Simulation summary

* Ga3Al3As2Sb4 in P3m1, No. 156, (10-10) biaxial strain, ε = -0.8%: r2SCAN volume 27 Å³/atom
* PtZn8 in I4/mmm, +2% biaxial strain in the (001) plane: r2SCAN lattice constant a 8.327 Å, lattice constant c 3.694 Å, density 9.312 g/cm³, mean distance to the nearest neighbour 2.694 Å, shortest distance from Zn to its first shell of neighbours 2.694 Å, longest distance from Zn to its first shell of neighbours 2.779 Å
* Sr2YFeO6 in Fm-3m, No. 225: PBEsol (remark: without LO-TO splitting) top optical phonon 789 cm-1
* TiPdGe in P-6m2, No. 187: PBEsol density of states within about 0.2 eV of the Fermi level 0.552 states/eV per atom, mean Fermi velocity 3.490 10⁵ m/s, energy relative to the Pnma structure 73.28 meV/atom
* Hf4GaO8 in F-43m: BLYP theoretical band gap 0.0 eV
* CaZn7O12 in Im-3: WC density of states within about 0.4 eV of the Fermi level 0.783 states/eV per atom
* NiMo in Pm-3m, No. 221: LDA volume 13 Å³/atom
* C5FeO5 in C2/c, -2% biaxial strain in the (001) plane: rVV10 volume 15 Å³/atom; vs measured: unstrained C5FeO5 (C2/c): volume 16.01 Å³/atom (diffraction)
* Ga7AlSe5S3 in P3m1, No. 156, P = 2 GPa: r2SCAN theoretical smallest direct gap 1.798 eV
* CoNiB in Aem2, No. 39, (100) biaxial strain, ε = -0.75%: PET-OMat-S (machine-learned potential) energy relative to the unstrained cell 1.434 meV/atom, mean in-plane stress, positive in tension -3.531 GPa
* PuGa in Cmmm, No. 65: LDA volume 19 Å³/atom
* In2Te in Cm, No. 8: PBEsol energy of formation -0.1 eV/atom; vs measured: In2Te (orthorhombic, Pnnm): formation enthalpy -79.9 kJ/mol (298 K)
* Al7Sb5As2 in R3m, at 3 GPa: r2SCAN volume 26 Å³/atom
* MgHgPb2As4 in I-4: TM volume 29 Å³/atom
* Ba2CN2Cl2 in C2/m, No. 12: optB86b-vdW+U+SOC mean electron mass 0.48 m_e
* Cr2AlN in P63/mmc, No. 194: PBEsol density of states within about 0.2 eV of the Fermi level 0.881 states/eV per atom, spin polarisation near the Fermi level -9.08 %, shear modulus (Hill average) 96.25 GPa, Young's modulus (Hill average) 246.9 GPa, elastic constant C11 296.9 GPa, elastic constant C12 73.85 GPa